First-principles data

Compound, Space group, System, Theory, Remark, Result, observed
triclinic C16H8N2, "P-1, #2", external pressure of 2 GPa, rVV10, -, min. optical phonon freq. at Γ (imag. as negative) 74.31 cm⁻¹, -
Sr2RuS4, I4/mmm, -, MACE-MPA-0 (machine-learned potential), -, volume 23.7 Å3/atom, -
orthorhombic Ta3VNi2, "Fmm2, #42", -, r2SCAN, -, volume 14.8 Å3/atom, -
GeSe2, P41212, -, r2SCAN, -, CBM effective mass 0.57 m_0, -
orthorhombic Sc3InAl2N6, "Amm2, #38", cell parameters taken from Sc3InGa2N6, r2SCAN, -, mean nearest-neighbor separation 2.103 Å; average Al-site bond length (6 nearest neighbors) 2.179 Å, -
tetragonal Cu2HgTiS4, "I-42m, #121", "uniaxial ε_[100] = +2.25%, ε_⊥ = 0", MS2, -, calculated E_g^dir 0.580 eV, -
Cu3Mo13, Amm2, +2.25% shear strain between [100] and [001], PBEsol, -, N(E) within ~0.4 eV of E_F 0.815 states/eV per atom; strain-induced change in total energy 2.486 meV per atom; stress in shear 2.396 GPa, -
orthorhombic La5Bi4As, "Immm, #71", -, MS-B86bl, -, N(E) within ~0.2 eV of E_F 0.138 states/eV per atom, -
monoclinic C4H7BrINS2, "Cc, #9", -, HSE06, -, volume 16.9 Å3/atom, "volume 14.56 Å³/atom (293 K, diffraction)"
rhombohedral Zr2BiAs, "R-3m, #166", -, r2SCAN, -, B_0 101 GPa, -
cubic Ba2LaCoO6, "Fm-3m, #225", -, r2SCAN, -, N(E) within ~0.2 eV of E_F 0.536 states/eV per atom; spin polarization P close to the Fermi level -99.99 %; largest local magnetic moment (spin contribution) 1.482 Bohr magnetons, -
cubic ordered Sr0.25Ca0.75Po, "Pm-3m, #221", (110)-plane biaxial strain: +1%, PET-MAD-S 1.6 (machine-learned potential), -, "strain-induced change in total energy 1.572 meV per atom; average in-plane normal stress (+ tensile, − compressive) 0.706 GPa", -
AlB2N2Sb, P3m1, -, PBEsol, -, R(589 nm) 18.80 %; n at 589 nm 1.310; k at 589 nm 1.057; n at 193 nm 2.996; k at 193 nm 2.434, -
trigonal RbKNaSb, "P-3m1, #164", -, TASK, -, hole conductivity effective mass (directional harmonic mean) 1.072 m_0, -
tetragonal SnGe3SSe3, "I4mm, #107", -, SCAN, -, hole conductivity effective mass (directional harmonic mean) 1.219 m_0, -
cyclohexaselenium (elemental selenium), -, external pressure of 1.5 GPa, rev-vdW-DF2, doubtful, CBM effective mass 0.20 m_0, -